[mBJ] Y2SiMoO8 (I-4): electron band mass = 3.13 m_e
[HSE06] Ni8Pd2CoMn (P-1), (001)-plane biaxial strain: +2.4%: calculated VBM–CBM gap = 0.0 eV
[PBEsol] PbFCl-type lanthanum fluoride sulfide: average volume per atom = 18 Å^3/atom; vs lab value: volume 19.09 Å³/atom (diffraction)
[HSE06] MoP2 (Pa-3) (remark: doubtful: it includes the strain energy of another functional's geometry): energy difference ΔE with respect to the Cmc21 phase = 736.5 meV per atom
[HSE06] CdFe5 (Cmmm), constrained to the Fe5Zn lattice: total magnetic moment per atom = 2.3 Bohr magnetons per atom
[PBEsol] InGa3Al4N8 (P3m1), at 3 GPa: average volume per atom = 11 Å^3/atom
[r2SCAN] Zr3CO (R-3): density of electronic states g(E) within roughly 0.2 eV on either side of the Fermi level = 0.407 states/eV per atom
[HSE06] PbPt2Pu2 (P4/mbm): calculated VBM–CBM gap = 0.0 eV
[PBEsol+U] CoCaS2O8 (C2/m): total magnetic moment per atom = 0.2 Bohr magnetons per atom
[PET-OMat-S (machine-learned potential)] TiHfN2 (Pmmn): K_0 = 251 GPa
[r2SCAN+D3(BJ)] C6H6TlIO2 (P-1), constrained to the C6H6AlIO2 lattice: reciprocal of the direction-averaged inverse hole effective mass = 2.775 m_e
[PBEsol] AuAgIr8 (P2/m): K_0 = 313 GPa
[r2SCAN] In3Ni2 (P-3m1), -0.75% uniaxial deformation along [11-20]: mean strain normal to the load axis = 0.225 %
[PBEsol] Ga2AlN3 (Cm): calculated VBM–CBM gap = 2.5 eV; vs lab value: Ga2AlN3 (alloy, P63mc): band gap 4.09 eV (film, photoluminescence peak)
[TASK] SiIBr2 (C2/m): reciprocal of the direction-averaged inverse hole effective mass = 1.893 m_e
[MACE-MPA-0 (machine-learned potential)] BaSnZr2O6 (Amm2): lowest zone-center optical phonon frequency (negative if imaginary) = -86.65 1/cm
[SevenNet-l3i5+D3(BJ) (machine-learned potential)] LaPbO2Br (I4mm): G_Hill = 18.80 GPa, isotropic Young's modulus in the Voigt–Reuss–Hill (VRH) scheme = 47.43 GPa, stiffness matrix element C11 = 85.58 GPa, stiffness matrix element C12 = 39.07 GPa, stiffness matrix element C13 = 17.71 GPa, stiffness matrix element C33 = 29.98 GPa
[PBEsol] Ti3Mn5Co3Zn (P3m1): average volume per atom = 12 Å^3/atom
[PBEsol] Mn6NiBi2 (P-62m) (remark: not the ground state): v_t (polycrystal) = 1.599 km/s, elastic-constant Debye temperature T_D = 211.2 K
[PBEsol+DMFT] GaNiSe2 (P-4m2), at a pressure of 6 GPa: largest screened d-shell local moment in the paramagnetic phase = 0.631 μB, largest equal-time local magnetic moment of any d shell = 1.025 μB, quasiparticle mass enhancement = 3.649
[PBEsol] PbSbNO2 (P4/mmm) (remark: without LO-TO splitting): ω_max(Γ) = 764 1/cm
[LDA] SnHf2 (P6_3/mmc): E_form = -0.4 eV/atom
[AFQMC] CaB2Te4 (I4/m): cohesive energy of the solid = 3.580 eV/atom
[SevenNet-0 (machine-learned potential)] BaLi2PH (Cmcm): E_form = -0.7 eV/atom